Calculated properties

CsCu3S3 (space group Pm-3n) by r2SCAN → net spin moment 0.00 Bohr magnetons per atom
Ca3PbSe4(101) surface (space group Pmmm) by r2SCAN → specific surface energy 0.52 J m⁻²
PtSi2 (space group Pnnm) by the bands' velocities (r²SCAN, with PBEsol's spin-orbit correction) → r2SCAN plasma energy including any spin-orbit correction 3.80 eV
ZnV3O7 (space group Pnma) by r2SCAN → net spin moment 0.27 Bohr magnetons per atom
SrAlTaO5 (space group C2/c) by r²SCAN+rVV10 → net spin moment 0.00 Bohr magnetons per atom
Ta6GaC4 (space group Cmcm) by r2SCAN → net spin moment 0.00 Bohr magnetons per atom
antiperovskite La3SnN by r2SCAN → net spin moment 0.00 Bohr magnetons per atom
Ni2B(112) surface (space group I4/mcm), NSP calculation by r2SCAN → work function Φ 4.88 eV
Ag2CuAsS4 (space group I-4) by HSE06 → calculated band gap 1.34 eV
perovskite YScO3 by r2SCAN → DOS effective mass of electrons mde 4.21 m_e, hole density-of-states effective mass 1.91 m_e, minimum energy separation to the next conduction band for states near the CBM 0.00 eV, effective electron mass mn* in the direction of lowest mass 1.79 m_e, maximum directional electron effective mass 5.06 m_e, magnitude of the exchange splitting of the conduction band edge 0.00 eV
Fe5Ir4 (space group I4/mmm) by r2SCAN → mean atomic volume 13.2 A^3/atom
Nb3S2 (space group I4/mmm) by optB86b-vdW → mass density 6.65 g/cm³, signed distance to the hull of all other phases (positive above) 74 meV/atom, D(EF) 0.42 per eV per atom
FeCo4Ga (space group P3m1) by r2SCAN → mean atomic volume 11.4 A^3/atom
ZnInGaSe4 (space group I-4), (100) surface by r2SCAN → ionization potential (IP) 6.04 eV
TiAs (space group P6_3/mmc) by phonons alone in r²SCAN, at 300 K → electron λ_mfp (300 K, r2SCAN, any SOC correction applied) 6.7 nm, phonon-limited electrical resistivity at room temperature 36.64 μΩ cm
Y6VO12 (space group R-3) by r2SCAN → enthalpy of formation -3.50 eV per atom
ZnIn2SnAs4 (space group I-42m), (211) surface by r2SCAN → specific surface energy 0.68 J m⁻²
SbTeCl (space group P3m1) by r2SCAN → G 11 GPa, Young's modulus 28 GPa
ZnGa2Te4 (space group I-4), temperature: 300 by Boltzmann equation in PET-MAD, on a structure that the potential relaxed and DFT didn't → average phonon thermal conductivity at room temperature from Boltzmann transport with an ML potential 6.22 W/mK, maximum directional lattice thermal conductivity κ_lat at room temperature (BTE with MLIP force constants) 6.83 W/mK, Boltzmann-transport lattice thermal conductivity κl along the poorest-conducting direction at room temperature from a machine-learned force field 5.91 W/mK, κL anisotropy (max/min) at room temperature from the phonon BTE with an ML potential 1.16, isotropic average of κl at room temperature in the absence of isotopic disorder (MLFF-based Boltzmann transport calculation) 6.40 W/mK, mean frequency-normalised phonon linewidth at room temperature from MLIP-based Boltzmann transport 0.80 %
GaV3O9 (space group C2/c) by r²SCAN+U (remark: without LO-TO splitting) → highest phonon wavenumber at q = 0 (without LO–TO splitting) 1043 cm-1
Cs3OsO4 (space group Pnma) by r²SCAN with the gap of HSE06, with independent particles → thin-film extinction coefficient (k) at λ = 193 nm 1.20, optical constant n of the film at a wavelength of 193 nm 1.80, thickness for OD 3 at 193 nm 89 nm
K2CrO4 (space group Pnma) by r2SCAN → mean atomic volume 16.5 A^3/atom [experiment: volume = 16.84 Å³/atom (diffraction)]
Y4Ir3Ge (space group Pmm2) by r2SCAN → ρλ figure of merit 27.4 10⁻¹⁶ Ω m², product of bulk resistivity and mean free path along the most favourable axis 16.5 10⁻¹⁶ Ω m², ρλ along the worst axis 77.2 10⁻¹⁶ Ω m², spin polarization P of the electric current (P < 0 for minority spin) 0.00 %
Sc2N (space group Fd-3m), spin-orbit: if heavy by r2SCAN → ρph(300 K) along the best-conducting direction (r2SCAN, SOC-corrected where applicable) 41.59 μΩ cm, maximum-to-minimum directional resistivity ratio from r2SCAN with any spin-orbit coupling correction 1.00, r2SCAN Ziman electron-phonon resistivity at 77 K, SOC-corrected where applicable 2.69 μΩ cm, d ln ρe-ph/dT at room temperature (r2SCAN, SOC-corrected where applicable) 0.436 % per K, electron transport relaxation time τtr at room temperature (Drude model, r2SCAN, incl. any SOC correction) 12.9 fs, r2SCAN plasma energy including any spin-orbit correction 3.02 eV
Gd3MgO (space group Pm-3m) by r2SCAN → mean atomic volume 23.4 A^3/atom
Ba2ZnS3 (space group Pnma) by r²SCAN+rVV10 → enthalpy of formation -1.98 eV per atom
CaV2O4 (space group P21/c) by r²SCAN+U → mean atomic volume 10.6 A^3/atom [experiment: CaV2O4 (Pnma): volume = 10.54 Å³/atom (diffraction)]
YSc4O (space group Cmcm) by r2SCAN → ρph(300 K) along the best-conducting direction (r2SCAN, SOC-corrected where applicable) 74.09 μΩ cm
La8Ir4Pd (space group I4/mcm) by r2SCAN → mean atomic volume 27.1 A^3/atom
LN-type ZnSnO3 by G0W0 from r²SCAN → calculated Eg,dir − Eg (G0W0, no excitonic effects) 0.00 eV
BaBi2O4 (space group C2/m) by strained cells' stresses (r²SCAN) → longitudinal modulus used as AMSET input 35 GPa
HgGa4Sb4Te (space group R3m), temperature: 300 by Boltzmann equation in PET-MAD, on a structure that the potential relaxed and DFT didn't → off-diagonal share of the lattice thermal conductivity at room temperature in an MLIP-based BTE calculation 2.00 %, relative contribution of four-phonon processes to the scattering of heat-carrying modes at room temperature, from the Boltzmann transport equation with a machine-learned potential 18.0 %, phonon mean free path at which the normalized cumulative κL reaches 0.5 (BTE with an MLFF, T = 300 K) 43.6 nm, lattice thermal conductivity along the a axis at room temperature from the Boltzmann transport equation with a machine learning interatomic potential 5.58 W/mK, lattice thermal conductivity along the b axis at room temperature from the Boltzmann transport equation with a machine-learning potential 5.58 W/mK, lattice thermal conductivity κL in the c direction at room temperature from the phonon BTE with a machine learning interatomic potential 2.32 W/mK